DFT results

1. NbCo3Li2O8 [R-3m]: LDA harmonic average of the effective mass of holes over crystal directions 2.731 m₀
2. W2N [P-31m], +2% biaxial strain in the (0001) plane, other dimensions held: GGA-PBEsol (remark: doubtful) N(E) within ~0.2 eV of EF 0.498 states/eV per atom
3. LaSb5O12 [R-3m], +1.5% biaxial strain in the (0001) plane, other dimensions held: LDA electron effective mass 1.27 m₀
4. Au3AgS2 [C2/m]: optB88-vdW calculated minimum direct band gap 0.473 eV
5. Nb2SnNiO8 [C2/m], biaxial ε∥ = +0.5%, (001) plane: PBE+U harmonic average of the effective mass of holes over crystal directions 1.473 m₀, maximum atom-resolved spin moment 1.747 μB
6. ZrCrN2 [P4/mmm]: GGA-PBE N(E) within ~0.2 eV of EF 0.369 states/eV per atom, mean Fermi speed 5.469 10⁵ m/s, electron spin polarization in an energy window around EF 27.32 %, G_Hill 147.0 GPa, isotropic Young's modulus in the Voigt–Reuss–Hill (VRH) scheme 362.5 GPa, elastic stiffness constant C11 436.0 GPa
7. antiperovskite PtCr3N, biaxial ε∥ = +3.6%, (111) plane: GGA-PBE mean atomic volume 12 Å^3/atom
8. chalcopyrite copper indium telluride: GGA-PBEsol mean atomic volume 29 Å^3/atom; vs lab value: volume = 29.33 Å³/atom (diffraction)
9. Al3CuCo [P3m1]: LDA (remark: doubtful: it includes the strain energy of another functional's geometry) formation energy per atom -0.4 eV atom⁻¹
10. L12 LaPd3 [Pm-3m]: LDA+SOC mean Fermi speed 7.387 10⁵ m/s
11. SbInS2 [P-6m2]: MACE-MPA-0 (machine-learned potential) mean atomic volume 27 Å^3/atom
12. strontium titanate [Amm2], uniaxial [001] strain of +3%, laterally clamped: rigid-ion Morse (force field) (remark: doubtful) E_strained − E_unstrained 10.00 meV/atom, uniaxial stress σ (positive in tension) 8.571 GPa
13. Ni2Ir2GeSi [P-6m2]: MACE-MPA-0 (machine-learned potential) mean atomic volume 13 Å^3/atom
14. HgCd2S2Se [P3m1]: PET-MAD-S 1.6 (machine-learned potential) formation energy per atom -0.6 eV atom⁻¹
15. Mo4S3Se5 [Pm], -1% [100] uniaxial strain: GFN1-xTB (tight binding) (remark: doubtful: it relaxed to a cell whose proportions differ from the given one's by over 8%) harmonic average of the effective mass of holes over crystal directions 1.199 m₀, E_strained − E_unstrained 0.773 meV/atom, uniaxial stress σ (positive in tension) -1.294 GPa
16. SnNbPb2O6 [P4/mmm]: SevenNet-0 (machine-learned potential) min. optical phonon freq. at Γ (imag. as negative) -100.1 cm^-1
17. NbTaSe2S2I4, two-dimensional crystal, uniaxially strained in-plane by +3%, normal to a shortest lattice vector: r²SCAN+rVV10 calculated minimum direct band gap 1.671 eV
18. HfW3S4O4 [Cmmm], +1.5% biaxial strain in the (001) plane: GGA-PBE N(E) within ~0.4 eV of EF 0.400 states/eV per atom, E_strained − E_unstrained 6.453 meV/atom, average in-plane normal stress (+ tensile, − compressive) 4.767 GPa
19. Ga2PCl [P-6m2]: GGA-PBE harmonic average of the effective mass of holes over crystal directions 1.013 m₀
20. Cr4S3OBr4, two-dimensional crystal, under an in-plane biaxial strain of +0.5%: HSE03 maximum atom-resolved spin moment 3.101 μB
21. HgCd7Se6Te2 [Amm2]: PBE+D3 mean atomic volume 31 Å^3/atom
22. Sc2PBr [P4/mmm], under 4 GPa pressure: rSCAN mean atomic volume 18 Å^3/atom
23. In2Ga3AlN6 [P3m1]: GGA-PBEsol K0 166 GPa
24. IrMo3 [Pm-3n]: PET-OMat-S (machine-learned potential) mean atomic volume 15 Å^3/atom
25. zincblende zinc sulfide: PET-OMAD-S (machine-learned potential) formation energy per atom -0.8 eV atom⁻¹; vs lab value: formation enthalpy = -206 kJ/mol, or -1.068 eV/atom (zincblende, 298.15 K)
26. ScYN2 [C2/m]: PET-MAD-S 1.6+D3(BJ) (machine-learned potential) formation energy per atom -2.1 eV atom⁻¹
27. GaAlSc2Sb4 [P4/mmm]: HSE06 calculated band gap 0.0 eV
28. SrCaSn2O6 [P4/mmm]: GGA-PBEsol elastic stiffness constant C33 313.8 GPa, elastic stiffness constant C44 72.06 GPa, ν_VRH 0.266, longitudinal sound velocity vl (polycrystalline) 6.915 km s⁻¹, aggregate shear-wave velocity VS 3.904 km s⁻¹, ΘD (elastic) 546.7 K
29. TiHf2Se6 [R-3]: PBE+D3(BJ) mean atomic volume 23 Å^3/atom
30. InGaAlP3 [Cm], Cm order with 57% unlike pairs: HSE06@PBE calculated band gap 2.2 eV
31. AuRhRb4C4 [P-3m1]: MACE-MPA-0 (machine-learned potential) (remark: without LO-TO splitting) highest Γ-point phonon frequency 1735 cm^-1
32. CuSb2GaSe5 [P3m1]: PBE+D3(BJ) N(E) within ~0.2 eV of EF 0.202 states/eV per atom